Computed values

GeSi5 [Cmc2_1], neutral Si_Ge, 36-atom supercell by PBE0@PBE -> computed widest gap near the Fermi level 1.560 eV, computed gap between filled and empty levels 1.560 eV
willemite-II Si3N4 by mBJ -> computed widest gap near the Fermi level 5.470 eV, computed gap between filled and empty levels 5.470 eV; vs expt.: Si3N4 (amorphous): band gap 5.0 eV (approximate value)
ordered MoSe1.25S0.75 [Cm] by HSE06@PBE -> computed widest gap near the Fermi level 1.358 eV, computed gap between filled and empty levels 1.358 eV
alpha-PbO2-type SnO2 [Pbcn] by HSE06 -> computed widest gap near the Fermi level 2.670 eV, computed gap between filled and empty levels 2.670 eV; vs expt.: SnO2 (Pbcn): band gap 3.74 eV (film, optical transmission)
MgSn3O4 [P21/m] by HSE06@PBE -> computed widest gap near the Fermi level 0.954 eV, computed gap between filled and empty levels 0.954 eV
Mg2CdZnO4 [Amm2] by PBE -> computed widest gap near the Fermi level 1.522 eV, computed gap between filled and empty levels 1.522 eV
HfTiO4 [Pmma] by LDA+SOC -> computed widest gap near the Fermi level 2.015 eV, computed gap between filled and empty levels 2.015 eV; vs expt.: HfTiO4 (orthorhombic, Pbcn): optical gap 3.42 eV (film, annealed, indirect allowed transition, XPS Hf:Ti 0.38:0.62, optical absorption)
lead zirconium titanium oxide Pb5Zr3Ti2O15 [Cm] by PBEsol -> computed widest gap near the Fermi level 2.675 eV, computed gap between filled and empty levels 2.675 eV